Computed values

rutile O2Sn in P4_2/mnm | PBEsol | computed lowest direct bandgap: 0.395 eV [experimental value: band gap 3.6 eV (300 K, optical)]
half-Heusler LuNiSb | PBE | computed lowest direct bandgap: 1.120 eV
strontium gallium niobium oxide Sr2GaNbO6 in P4/mmm, under +1.2% shear between [100] and [001] | PW91 | computed lowest direct bandgap: 1.367 eV [experimental value: unstrained Sr2GaNbO6 (I4/m): band gap 3.8 eV (powder, diffuse reflectance)]
Cu2InAlO4 in P2/m | PBE | computed lowest direct bandgap: 1.189 eV
Sc2InAlO6 in R3 | r2SCANh | computed lowest direct bandgap: 5.299 eV
MgCd2ZnO4 in P3m1 | HSE06@PBE | computed lowest direct bandgap: 1.816 eV
lithium copper iodide LiCuI2 in P4/mmm | HSE06 | computed lowest direct bandgap: 2.922 eV
zinc-blende AlN, (111)-plane biaxial strain: +2.25% | GW (G0W0@PBEsol) | computed lowest direct bandgap: 5.200 eV [experimental value: AlN (F-43m): smallest direct gap 5.93 eV (film, spectroscopic ellipsometry)]
rutile GeO2 in P42/mnm | PBE0@PBE | computed lowest direct bandgap: 3.693 eV [experimental value: band gap 4.68 eV (rutile, 10 K, optical absorption)]
Pb2HfZrO6 in P4/mmm, at 6 GPa | LDA | computed lowest direct bandgap: 2.380 eV
calcium iron hydride Ca2FeH6 in Fm-3m | r2SCAN | computed lowest direct bandgap: 1.845 eV
ordered Zn0.5Cd0.5Sc2O4 in F-43m | HSE06 | computed lowest direct bandgap: 4.750 eV
lithium tantalum oxide LiTaO3 in Cmcm | PBE | computed lowest direct bandgap: 3.760 eV [experimental value: LiTaO3 (R3c): smallest direct gap 4.9 eV (298 K)]
HfTi3O8 in P-4m2, +6.75% shear strain between [110] and [001] | GW (G0W0@PBEsol) (remark: doubtful: the cells may differ in a second way, such as a distortion that only some of them made, so their differences needn't come from the stated change) | computed lowest direct bandgap: 4.023 eV
WS2, sheet, +1% uniaxial strain along a shortest lattice vector, other dimensions held | HSE06 | computed lowest direct bandgap: 2.219 eV
AsO8PSc2 in I-4m2 | HSE06 | computed lowest direct bandgap: 5.782 eV